DFT results

1. CdCu$_2$O$_3$ (cadmium copper oxide) (Cmmm, No. 65): r2SCAN E$_f$ -0.79 eV atom⁻¹
2. SrMg$_3$Ge$_8$O$_{20}$ (Pm, No. 6): HSE06 theoretical lowest direct band-gap energy E$_{dir}$ 4.636 eV, optical transition energy (median) 12.42 eV
3. Co$_4$AsP$_3$Te$_4$ (Cm, No. 8): r2SCAN theoretical bandgap energy 0.00 eV
4. intermetallic Ba$_5$Bi$_4$ (Cmce, No. 64): PBEsol average volume per atom 41.7 Å3/atom
5. Cs2MoF6 (P-3m1): LDA average volume per atom 17.0 Å3/atom
6. intermetallic Ti$_3$Co$_3$IrAl (C222$_1$, No. 20): LDA (remark: doubtful: it includes the strain energy of another functional's geometry) E$_f$ -0.59 eV atom⁻¹
7. MgY2Zn2Cd2 (P-1): HSE03 average DOS within approximately ±0.4 eV of the Fermi level 0.502 states/eV per atom
8. MgIrZn$_2$O$_6$ (magnesium iridium zinc oxide) (R3, No. 146): MACE-MPA-0 (machine-learned potential) bulk elastic modulus 138 GPa
9. RaAs2O6 (P-31m), +0.8% uniaxial strain along [1-100]: HSE06 (remark: doubtful) m$_h$* (harmonic average over directions) 1.835 m_0
10. SrSc$_2$HfO$_6$ (strontium scandium hafnium oxide) (R$\bar{3}$, No. 148): HSE06 theoretical bandgap energy 6.09 eV
11. C18H10Cl2O2S2 (P-1): HSE06+D3(BJ) theoretical lowest direct band-gap energy E$_{dir}$ 2.014 eV; vs observed: optical gap = 2.08 eV (295 K, optical spectroscopy)
12. CaRuCuSi$_2$ (calcium ruthenium copper silicide) (I$\bar{4}$m2, No. 119), -1.5% (001) biaxial strain, out-of-plane dimension fixed: PBEsol average DOS within approximately ±0.2 eV of the Fermi level 0.540 states/eV per atom, half-trace of the in-plane stress tensor (compression negative) -3.958 GPa
13. Sc$_2$S$_2$Se (R$\bar{3}$m, No. 166): LDA stiffness matrix element C33 51.66 GPa, stiffness matrix element C44 11.02 GPa, Hill-averaged Poisson ratio 0.264
14. TiPt2S2Se4 (P3m1), at 0.5 GPa: r2SCAN+D3(BJ) a-axis lattice constant 3.617 angstrom, lattice parameter c 16.19 angstrom, density 7.409 g/cc, mean nearest-neighbour (NN) spacing 2.471 angstrom, shortest Se–X distance (X in the first shell) 2.481 angstrom, maximum distance from Se to its first-shell neighbors 2.587 angstrom
15. Pb3ZrTiSnO9 (Cm), -1% biaxial strain in the (010) plane: PBEsol electron effective mass 0.35 m_0
16. intermetallic VPd$_3$ (P6$_3$/mmc, No. 194), +1.5% (0001) biaxial strain: PBEsol average DOS within approximately ±0.2 eV of the Fermi level 0.859 states/eV per atom, degree of spin polarisation around E$_F$ 66.89 %, largest on-site spin moment 0.985 Bohr magnetons, magnetocrystalline anisotropy per atom (positive favours an easy axis over an easy plane) -0.116 meV atom⁻¹, K$_u$ -1.295 MJ/m³, element-resolved orbital moment for the most magnetic element -0.002 Bohr magnetons
17. FeCoNi$_2$B$_4$ (iron cobalt nickel boride) (Pm, No. 6), uniaxial [100] strain of +3%: LDA theoretical bandgap energy 0.00 eV
18. ordered HfS$_{0.5}$Se$_{1.5}$ (P3m1, No. 156), -2% (0001) biaxial strain: PET-OMat-S+D3(BJ) (machine-learned potential) average volume per atom 22.9 Å3/atom
19. TaCo2Ga (P4/mmm): SCAN magnetic moment per atom 0.51 μB/atom
20. Mg2Zn5O7 (Imm2): SOGGA (remark: doubtful: it includes the strain energy of another functional's geometry) E$_f$ -1.76 eV atom⁻¹
21. CaTiGe$_2$O$_7$ (C2, No. 5): MACE-MPA-0 (machine-learned potential) (remark: without LO-TO splitting) highest phonon wavenumber at q = 0 (without LO–TO splitting) 808 cm^-1
22. Y2FeCo3 (R-3m): PET-OMat-S (machine-learned potential) E$_f$ -0.17 eV atom⁻¹
23. MnFeGe (manganese iron germanide) (P6$_3$/mmc, No. 194), at 9 GPa: PBEsol+SOC average DOS within approximately ±0.2 eV of the Fermi level 0.727 states/eV per atom, largest on-site spin moment 2.165 Bohr magnetons, highest atom-resolved orbital moment m$_L$ in absolute value 0.017 Bohr magnetons
24. Mn$_4$NO (I4$_1$md, No. 109): optB86b-vdW (remark: not the ground state; doubtful: it includes the strain energy of another functional's geometry) E$_f$ -0.42 eV atom⁻¹